Simulation summary

Mg2HgO3 in I4/mmm / LDA / electronic density of states near the Fermi level (within about 0.2 eV): 0.055 states/eV per atom
Ga4As2BiP in I-4, -0.8% biaxial strain in the (110) plane / PBEsol (remark: without LO-TO splitting) / highest phonon wavenumber at q = 0 (without LO–TO splitting): 332 cm⁻¹
ordered CdI1.5Cl1.5 in C2 / PBEsol / atomic volume: 42 Å³ per atom
ordered Si0.25Ge0.75SSe in P1 / r2SCAN+D3(BJ) / atomic volume: 26 Å³ per atom
Ag2ZnGeS2Te2 in Fmm2 / HSE06 (remark: doubtful: the gap is so narrow that the bands may be inverted) / conduction-band effective mass: 0.12 m_e
CdZn4STe4 in I-4 / PBEsol / atomic volume: 27 Å³ per atom
ScFeIn in I4mm / BEEF-vdW / electronic density of states near the Fermi level (within about 0.4 eV): 0.823 states/eV per atom / spin polarisation in the vicinity of the Fermi level: -50.44 % / largest local magnetic moment (spin contribution): 1.671 μB
MgPbSSe in P4/mmm / LDA / lowest Γ-point phonon frequency excluding acoustic modes (imaginary reported as negative): -115.4 cm⁻¹
RbIO3 in R3m, on the lattice of KIO3 / r2SCAN / computed VBM–CBM gap: 3.0 eV [experiment: unstrained RbIO3 (R3m): optical gap 4.0 eV (at an unstated temperature)]
ordered KAl0.5Ga0.5Te2 in I-42m / r2SCAN+D3(BJ)-ATM / conduction-band effective mass: 0.33 m_e
Sc3Pd2Ru in P4/mmm / r2SCAN / atomic volume: 17 Å³ per atom
ordered Mg2In0.5Ga0.5AsN4 in Pm / r2SCAN (remark: doubtful) / directional harmonic mean hole mass ⟨1/m_h*⟩⁻¹: 1.515 m_e
Li3NbO4 in I4/mmm, at p = 9 GPa / r2SCAN / length of lattice vector a: 4.052 Å / c-axis lattice parameter: 8.075 Å / calculated density: 4.451 g/cm³ / average distance from each atom to its closest neighbor: 1.977 Å / minimum first-shell coordination distance d_min of O: 1.905 Å / longest O bond length in the first coordination shell: 2.133 Å
ordered MgS0.25Se0.5Te0.25 in R3m / HSE06 / enthalpy of formation: -1.3 eV/atom
Cr2Se3 in R-3c / r2SCAN+SOC / computed VBM–CBM gap: 0.0 eV
TiTaGaC in P-3m1 / r2SCAN / enthalpy of formation: -0.8 eV/atom
Nb5WSn2 in P-4m2 / r2SCAN / enthalpy of formation: -0.2 eV/atom
ordered Cd0.5Hg0.5S in P-4m2, at p = 8 GPa / Stillinger-Weber (force field) / lowest Γ-point phonon frequency excluding acoustic modes (imaginary reported as negative): 60.50 cm⁻¹
Ta2Ru2RhCo3 in C2/m / r2SCAN+SOC / atomic volume: 13 Å³ per atom
D019 WIr3 / LDA (remark: doubtful) / electronic density of states near the Fermi level (within about 0.2 eV): 0.611 states/eV per atom
Na3Ag3Sb2 in R-3m / PBEsol / single-crystal elastic constant C44: 11.62 GPa / VRH Poisson's ratio: 0.298 / speed of sound (longitudinal, polycrystalline): 3.026 km/s / shear sound speed (polycrystalline): 1.624 km/s / elastic Debye temperature θ_D: 184.6 K
Ti2CO in I41/amd / PBEsol / enthalpy of formation: -1.9 eV/atom
BaNi2Si2O7 in I4/mmm / r2SCAN+rVV10 (remark: not the ground state) / enthalpy of formation: -2.2 eV/atom
Ca2Rh3In in R-3m / HSE06 / lowest Γ-point phonon frequency excluding acoustic modes (imaginary reported as negative): 70.60 cm⁻¹
ordered Ga0.5Al0.5BAs2 in Amm2 / PET-OMAD-S (machine-learned potential) / elastic Debye temperature θ_D: 424.4 K
Cu3Al2 in I4/mmm / r2SCAN-L / electronic density of states near the Fermi level (within about 0.2 eV): 0.229 states/eV per atom
LaAg2Al2 in I4/mmm, -0.75% (110) biaxial strain / r2SCAN / perpendicular strain ε_⊥ along the (110) normal: 0.834 %
HfOsCoGa in F-43m / PBEsol / electronic density of states near the Fermi level (within about 0.2 eV): 0.255 states/eV per atom / avg. Fermi velocity v_F: 2.473 10⁵ m/s / shear modulus (VRH average): 95.41 GPa / modulus of elasticity (Hill average): 250.2 GPa / single-crystal elastic constant C11: 331.2 GPa / single-crystal elastic constant C12: 165.9 GPa
Zr4GaC2P in P-6m2 / PET-OMAD-S (machine-learned potential) / enthalpy of formation: -1.0 eV/atom
3R-LaCuO2, +1.2% (0001) biaxial strain / r2SCAN+D3(BJ)-ATM+SOC / E(ε) − E(0): 2.737 meV/atom / mean biaxial stress (tension positive): 2.012 GPa
ZrTaS4 in Cm / r2SCAN+D3(BJ) (remark: without LO-TO splitting) / highest phonon wavenumber at q = 0 (without LO–TO splitting): 391 cm⁻¹
Mg2CoZn2Cd in C2/m / PBEsol / lowest Γ-point phonon frequency excluding acoustic modes (imaginary reported as negative): 57.90 cm⁻¹